Computed values

HSE run on Nb5Fe [P4/mmm] finished: magnetic moment = 0.08 μB per atom
HSE run on FeSbO4 [Cmmm] finished: magnetic moment = 0.83 μB per atom
PBEsol+U run on VPbO2 [R-3m], +1% strain applied along the [1-100] axis finished: magnetic moment = 0.46 μB per atom
GGA-PBEsol run on Hf2CrMn3 [R-3m], -0.75% uniaxial strain along [1-100] finished: magnetic moment = 0.30 μB per atom
BLYP run on CoPt4 [I4/m] finished: magnetic moment = 0.58 μB per atom
r²SCAN run on Co2Si [Fm-3m], +1% biaxial strain in the (001) plane (remark: doubtful) finished: magnetic moment = 0.34 μB per atom
r²SCAN run on Sc4HfTiIn6 [I4/mmm], ε_biax = +0.75% in the (001) plane (remark: doubtful: two programs disagree under PBEsol) finished: magnetic moment = 0.28 μB per atom
r²SCAN run on Mn3CuN [P-4m2] finished: magnetic moment = 0.00 μB per atom
r2SCAN+rVV10 run on CrPt5 [P4/mmm] finished: magnetic moment = 0.37 μB per atom
GGA-PBEsol run on Mn2PdGe [P4/mmm] finished: magnetic moment = 1.36 μB per atom
r²SCAN run on ZnRhF6 [R-3], (0001) biaxial strain, ε_∥ = +2.4%, ε_⊥ = 0 finished: magnetic moment = 0.12 μB per atom
DFT-LDA run on Mn2W [C2/m] finished: magnetic moment = 0.70 μB per atom
HSE run on Ca2Co3Au [R-3m], ε_biax = -2% in the (10-10) plane finished: magnetic moment = 0.72 μB per atom
LDA+U run on Nd3InN [Pm-3m] finished: magnetic moment = 1.89 μB per atom
optB88-vdW run on Ni7Ge [Fm-3m], ε_biax = +2.4% in the (001) plane finished: magnetic moment = 0.31 μB per atom
HSE run on BaRhPO6 [P312] finished: magnetic moment = 0.22 μB per atom
r²SCAN run on ScZrCoZn [P4mm] finished: magnetic moment = 0.21 μB per atom
HSE run on MnPt [Pmma] (remark: not the ground state; doubtful) finished: magnetic moment = 2.36 μB per atom
PBEsol+U run on EuPtAgGe2 [I-4m2] (remark: not the ground state) finished: magnetic moment = 1.41 μB per atom
GGA-PBEsol run on MoW3O8 [Pm-3m] finished: magnetic moment = 0.66 μB per atom
GGA-PBEsol run on CdNiC2O6 [R-3], ε_biax = +1% in the (0001) plane finished: magnetic moment = 0.20 μB per atom
optB88-vdW run on Mn2BiS [C2/m] finished: magnetic moment = 2.06 μB per atom
r2SCAN+rVV10 run on HfZr2Co6Sn3 [Immm] finished: magnetic moment = 0.50 μB per atom
DFT-LDA run on tetrataenite (NiFe), +3% strain applied along the [100] axis finished: magnetic moment = 1.49 μB per atom; vs measured: unstrained NiFe (alloy, Fm-3m): saturation moment per atom = 1.64 μB (magnetic induction)